Calculated properties

According to MACE-MPA-0 (machine-learned potential), LiSbHf2O6 (space group I-42m) has a heat of formation of -2.70 eV per atom.

According to WC, FeB (space group Cmcm) has a near-Fermi-level density of states (DOS, window half-width ≈ 0.2 eV) of 0.790 states/eV per atom, an average vF of 2.745 10⁵ m/s, an electron spin polarization in an energy window around EF of -45.10 % and a largest atomic spin magnetic moment of 1.367 μB. As measured, FeB (Pnma) has an ordered moment of 1.1 μB (for Fe, 4 K, magnetisation).

According to r2SCAN, orthorhombic IrCu₂Al₃ (space group Cmmm, No. 65) (under biaxial strain of +1.2% in the (001) plane) has a near-Fermi-level density of states (DOS, window half-width ≈ 0.2 eV) of 0.240 states/eV per atom, an elastic strain energy of 2.244 meV atom⁻¹ and an average in-plane stress (tensile positive) of 2.357 GPa.

According to PBEsol, rhombohedral ordered LiTa₀.₅Nb₀.₅O₃ (space group R-3, No. 148) (-0.5% [11-20] uniaxial strain) has an atomic volume of 10.5 A^3/atom.

According to PBE, rocksalt HfN (space group Fm-3m, No. 225) (under biaxial strain of -2.4% in the (001) plane, other dimensions fixed) has a near-Fermi-level density of states (DOS, window half-width ≈ 0.2 eV) of 0.293 states/eV per atom, an average vF of 11.03 10⁵ m/s, an elastic strain energy of 32.32 meV atom⁻¹ and an average in-plane stress (tensile positive) of -19.70 GPa.

According to PBE, trigonal In₅AlN₆ (space group P3m1, No. 156) (under biaxial strain of -0.75% in the (0001) plane) has an elastic strain energy of 1.529 meV atom⁻¹ and an average in-plane stress (tensile positive) of -1.910 GPa.

At the PBEsol level, monoclinic ordered Ge₀.₅Si₀.₅O₂ (space group C2, No. 5) (under biaxial strain of -3% in the (001) plane, other dimensions fixed) shows an avg. NN distance rNN of 1.648 Å, a smallest first-neighbour distance of silicon of 1.608 Å and a maximum distance from Si to its first-shell neighbors of 1.634 Å.

According to PBE, rhombohedral SrMgOS (space group R3m, No. 160) has a unit cell dimension a of 3.714 Å, a c lattice constant of 18.14 Å, a calculated density of 3.679 g/cm³, an avg. NN distance rNN of 2.512 Å, a smallest first-neighbour distance of strontium of 2.509 Å and a maximum distance from Sr to its first-shell neighbors of 2.509 Å.

At the PBE level, SnSi3C2Ge2 (space group Pm) (remark: doubtful: it includes the strain energy of another functional's geometry) shows a heat of formation of 0.30 eV per atom.

At the PBEsol level, tetragonal HfVN₂ (space group P4/mmm, No. 123) shows a calculated density of 10.56 g/cm³, an avg. NN distance rNN of 2.163 Å, a unit cell dimension a of 3.059 Å, a c lattice constant of 4.325 Å and an average distance from the Hf site to its 6 nearest neighbors of 2.163 Å.

According to PBE, Nb8AsP7 (space group C2) (+3% shear strain between [100] and [010]) has an avg. NN distance rNN of 2.529 Å, a smallest first-neighbour distance of phosphorus of 2.508 Å and a maximum distance from P to its first-shell neighbors of 2.579 Å.

At the rev-vdW-DF2 level, WSnS2Se2 (space group P3m1) shows a unit cell dimension a of 3.425 Å, a c lattice constant of 12.71 Å, a calculated density of 6.749 g/cm³ and an avg. NN distance rNN of 2.567 Å.

According to PBE, Li6SiMoO8 (space group Pm) (+3% biaxial strain in the (001) plane) has a calculated band gap of 2.70 eV.

According to PET-OMat-S (machine-learned potential), cubic Mg₃ScAg₄ (space group Im-3m, No. 229) has an atomic volume of 19.3 A^3/atom.

At the rev-vdW-DF2 level, monoclinic In₃Ga₃S₂Se₄ (space group Cm, No. 8) shows a calculated minimum direct band gap of 0.513 eV.

At the r2SCAN level, trigonal ordered Cd₀.₁₂₅Zn₀.₈₇₅S (space group P3m1, No. 156) (remark: without LO-TO splitting) shows a highest Γ-point phonon frequency of 348 cm⁻¹.

According to PBEsol, rhombohedral Al₂AsBi (space group R3m, No. 160) (remark: without LO-TO splitting) has a highest Γ-point phonon frequency of 343 cm⁻¹.

According to PBE, orthorhombic HFeSe₂ (space group Pnnm, No. 58) (under biaxial strain of +1% in the (001) plane) has a unit cell dimension a of 5.332 Å, a cell parameter along the b axis of 5.966 Å, a c lattice constant of 3.648 Å, a calculated density of 6.147 g/cm³, an avg. NN distance rNN of 1.893 Å and a smallest first-neighbour distance of iron of 2.410 Å.

At the PBE+D3(BJ) level, Mo2V2S7Se (space group Pm) (-3% uniaxial strain along [001], other dimensions held) shows a near-Fermi-level density of states (DOS, window half-width ≈ 0.4 eV) of 0.317 states/eV per atom, an electron spin polarization in an energy window around EF of -22.29 %, a largest atomic spin magnetic moment of 0.633 μB, an elastic strain energy of 3.968 meV atom⁻¹ and a uniaxial stress (tension positive) of -2.338 GPa.

According to HSE06, monoclinic ordered PbS₀.₃₇₅Se₀.₆₂₅ (space group C2/m, No. 12) has a calculated minimum direct band gap of 0.862 eV.

At the bond-order (force field) level, orthorhombic Cd₂ZnTe₃ (space group Imm2, No. 44) (+1.5% [001] uniaxial strain) (remark: without LO-TO splitting) shows a highest Γ-point phonon frequency of 231 cm⁻¹.

According to PBE+U, Li4TiO4 (space group Cmcm) has a calculated minimum direct band gap of 5.031 eV.

At the WC level, β-CdIn₂Se₄ (space group I-4, No. 82) shows a calculated band gap of 0.89 eV. In experiments on CdIn2Se4 (I-4), the band gap is 1.3 eV (β, indirect, absorption edge).

At the PBE0 level, Zn2SSe (space group P3m1) (-3% biaxial strain in the (0001) plane) shows a calculated minimum direct band gap of 2.947 eV.

According to PBE+U, perovskite PrCrO₃ has an atomic volume of 12.1 A^3/atom. When PrCrO3 (Pm-3m) is measured, the volume is 11.77 Å³/atom (diffraction).

According to PBEsol, rhombohedral ordered BaS₀.₅Te₀.₅ (space group R-3m, No. 166) (under biaxial strain of +1.5% in the (0001) plane) (remark: without LO-TO splitting) has a highest Γ-point phonon frequency of 163 cm⁻¹.

At the PBEsol level, Li2NiAlO4 (space group C2/m) (-0.75% biaxial strain in the (001) plane) shows a net magnetization of 0.12 μB/atom.

According to LDA, cubic PdNiSi (space group F-43m, No. 216) has a heat of formation of -0.20 eV per atom.

According to PET-OMat-S (machine-learned potential), trigonal Ta₂WC₃ (space group P-3m1, No. 164) (remark: without LO-TO splitting) has a highest Γ-point phonon frequency of 640 cm⁻¹.

According to r2SCAN, NaCl-type SrSe has an atomic volume of 30.9 A^3/atom. Experiment gives SrSe (Fm-3m) a volume of 30.23 Å³/atom (diffraction).

At the PBEsol+D4 level, KNa2CuO2 (space group I4mm) shows a calculated band gap of 1.57 eV.

According to PBE+U, monoclinic K₂MnFeF₆ (space group P2₁/m, No. 11) has a largest atomic spin magnetic moment of 4.660 μB.